Computed values

crystal & measured & method & volume [A^3/atom] \\
\hline
AlN (aluminum nitride) & volume 10.43 Å³/atom (diffraction) & DFT (r2SCAN) & 10.4 \\